Q: What does r2SCAN meta-GGA give for a neutral P-on-Sb antisite in Sr4SbP2 (space group I-42d) (28-atom cell)?
A: The electronic density of states near the Fermi level (within about 0.4 eV) is 0.785 states/eV per atom.

Task: estimate the rVV10 result for a Sc dopant on a Nb site (Sc_Nb) in 2H-niobium diselenide (space group #194) (x_Sc = 12.5%) (remark: doubtful: the cells may differ in a second way, such as a distortion that only some of them made, so their differences needn't come from the stated change).
Answer: electronic density of states near the Fermi level (within about 0.4 eV) 0.629 states/eV per atom

Task: estimate the HSE06 hybrid DFT result for iron(III) tantalate (space group #12).
Answer: magnetization M 0.83 μ_B/atom

Q: What does r2SCAN meta-GGA give for an In dopant on an Ag site (In_Ag) (4-fold site) in Al₄ZnAg₃Sr₂ (space group #21) (site fraction 1/9)?
A: The a is 6.330 Å, the unit-cell parameter b is 6.287 Å, the c is 11.01 Å, the ⟨d⟩ from the doped site to its 4 NNs is 2.750 Å and the volume change per atom is 0.968 %.

Task: estimate the DFT (PBEsol) result for VCsP₂S₇ (space group #5).
Answer: maximum atom-resolved spin moment 1.729 Bohr magnetons

Task: estimate the DFT-LDA result for a Zn dopant on a Li site (Zn_Li) in LiK₅Sb₂ (space group #166) (site fraction 1/4).
Answer: computed largest gap near E_F 0.386 eV and computed E_LUMO − E_HOMO 0.000 eV

Task: estimate the HISS result for the (010) facet of GaIn₂ScN₄ (space group #8) (6.4 Å thick).
Answer: IP 5.19 eV

Q: What does PET-OMat-S (machine-learned potential) give for Pd₂LaMg₂ (space group #139) (remark: without LO-TO splitting)?
A: The highest Γ-point phonon frequency is 302 cm-1.

Q: What does DFT (PBEsol) give for an Au dopant on a Cu site (Au_Cu) in CuSrGe (space group #198) (site fraction 1/8)?
A: The energy of substitution is -0.71 eV.

As measured, KI (Fm-3m) has an optical gap of 5.8 eV (lowest absorption peak).
Task: estimate the PBE0 result for B1 potassium iodide.
Answer: computed band gap 5.65 eV

Task: estimate the r2SCAN+rVV10 result for Hf2TeSH2Br2 (space group Pm) (remark: doubtful: it includes the strain energy of another functional's geometry).
Answer: mixing energy relative to HfSHBr and HfTeHBr in the R3m structure 3.675 meV/atom

Q: What does DFT (PBEsol) give for the (11-20) surface of Sc2AsSb (space group R-3m) (7.9 Å film)?
A: The WF is 4.20 eV.

Q: What does WC give for La₂MgCa (space group #123) (remark: doubtful: it includes the strain energy of another functional's geometry)?
A: The enthalpy of formation is 0.03 eV per atom.

Q: What does DFT (PBEsol) give for the (100) facet of In₄GeS₃ (space group #139) (13.9 Å thick)?
A: The electronic density of states near the Fermi level (within about 0.2 eV) is 0.249 states/eV per atom.

Task: estimate the r2SCAN-L result for a neutral Ge vacancy in MnGeO3 (space group Cmcm) (30-atom cell) (remark: not the ground state).
Answer: total magnetic moment per cell 26 Bohr magnetons and maximum atom-resolved spin moment 4.528 Bohr magnetons

Task: estimate the HSE06 hybrid DFT result for neutral antisite Mn on the La sublattice (Mn_La) in Ir₃MnLa₂Si₄ (space group #115) (30-atom supercell, elemental reference states) (remark: doubtful: it includes the strain energy of another functional's geometry).
Answer: defect formation enthalpy ΔH_f 3.05 eV